{"formula": "As2 Ni2 Yb1", "sg": "No. 139", "case": "+2% biaxial strain in the (100) plane, other dimensions held", "xc": "DFT-r2SCAN", "remark": "doubtful: the average over energy may be far from the value at the Fermi level itself, and can even change the other way", "density of states within about 0.2 eV of the Fermi level [states/eV per atom]": 0.897}
{"formula": "La2Fe17", "sg": "R-3m", "case": "-1% biaxial strain in the (0001) plane", "xc": "DFT-HSE06", "net moment [μB/atom]": 2.3}
{"formula": "C12H12O4", "sg": "No. 12", "xc": "r2SCAN+D3(BJ)", "lowest optical phonon at the zone centre (negative if imaginary) [cm⁻¹]": 35.48}
{"formula": "Cd5 S3 Se3 Zn1", "sg": "No. 156", "xc": "SevenNet-l3i5 (machine-learned potential)", "bulk modulus [GPa]": 50}
{"formula": "Mg2ZnHgSe4", "sg": "Cm", "case": "-2% uniaxial strain along [100]", "xc": "DFT-HSE06", "volume [Å³/atom]": 26}
{"formula": "Ge2 Nb2 Ta1 V1", "sg": "No. 71", "xc": "DFT-HSE06", "energy of formation [eV/atom]": -0.5}
{"formula": "Al1 Pt8", "sg": "No. 139", "case": "-2% uniaxial strain along [001]", "xc": "DFT (LDA)", "density of states within about 0.2 eV of the Fermi level [states/eV per atom]": 0.882, "energy relative to the unstrained cell [meV/atom]": 2.740, "uniaxial stress, positive in tension [GPa]": -2.935}
{"formula": "As2 Bi4 Se3", "sg": "No. 164", "case": "-1.5% uniaxial strain along [1-100]", "xc": "DFT (LDA)", "computed smallest direct gap [eV]": 0.351}
{"formula": "BaAl2O4", "sg": "P6322", "case": "+2.4% biaxial strain in the (0001) plane", "measured": "BaAl2O4 (P63): optical gap = 6.5 eV (roughly, at 10 K, by ultraviolet excitation spectroscopy, on a powder)", "xc": "PBE0", "computed band gap [eV]": 6.1}
{"formula": "As1 Br2 Pb4 Sb1", "sg": "No. 119", "xc": "SOGGA", "volume [Å³/atom]": 31}
{"formula": "ordered ScP0.5Sb0.5", "sg": "No. 194", "xc": "TM", "volume [Å³/atom]": 21}
{"formula": "Pb2FeSbO6", "sg": "Fm-3m", "xc": "DFT-r2SCAN", "remark": "not the ground state", "volume [Å³/atom]": 13}
{"formula": "C2 N2 Te1", "sg": "No. 64", "xc": "PBE0-1/3", "computed smallest direct gap [eV]": 5.703}
{"formula": "α-As", "case": "-1% uniaxial strain along [1-100]", "xc": "DFT (LDA)", "lowest optical phonon at the zone centre (negative if imaginary) [cm⁻¹]": 160.7}
{"formula": "CoNi2Si3", "sg": "P4/mmm", "xc": "DFT-PBEsol", "bulk modulus [GPa]": 205}
{"formula": "Cr5 Sn2 V1", "sg": "No. 115", "xc": "DFT-r2SCAN", "energy of formation [eV/atom]": 0.4}
{"formula": "As2 F6 H8 Ti1", "sg": "No. 164", "xc": "SevenNet-l3i5+D3(BJ) (machine-learned potential)", "remark": "doubtful: it relaxed to a cell whose proportions differ from the given one's by over 8%", "energy of formation [eV/atom]": -1.1}
{"formula": "Bi2 Ca1 Hf1 O6", "sg": "No. 146", "xc": "AM05", "computed smallest direct gap [eV]": 3.155}
{"formula": "Mn1 N2 Pd1", "sg": "No. 122", "case": "-3.6% uniaxial strain along [100]", "xc": "PET-MAD-S 1.6 (machine-learned potential)", "energy relative to the unstrained cell [meV/atom]": -0.717, "uniaxial stress, positive in tension [GPa]": -1.521}
{"formula": "Cr1 Cs1 O7 V2", "sg": "No. 13", "xc": "PBE+U", "volume [Å³/atom]": 14}
{"formula": "Ag1 Sb1 Tl2", "sg": "No. 38", "case": "at 0.5 GPa", "xc": "DFT-r2SCAN", "density of states within about 0.2 eV of the Fermi level [states/eV per atom]": 0.306, "mean Fermi velocity [10⁵ m/s]": 8.118}
{"formula": "C4H8N10O8", "sg": "No. 2", "case": "at 6 GPa", "xc": "r2SCAN+rVV10", "computed smallest direct gap [eV]": 2.814}
{"formula": "C2 N3 Ti5", "sg": "No. 71", "xc": "SevenNet-0 (machine-learned potential)", "lowest optical phonon at the zone centre (negative if imaginary) [cm⁻¹]": 114.8}
{"formula": "Al4 Co2 Cu1", "sg": "No. 12", "xc": "DFT-HSE06", "net moment [μB/atom]": 0.4}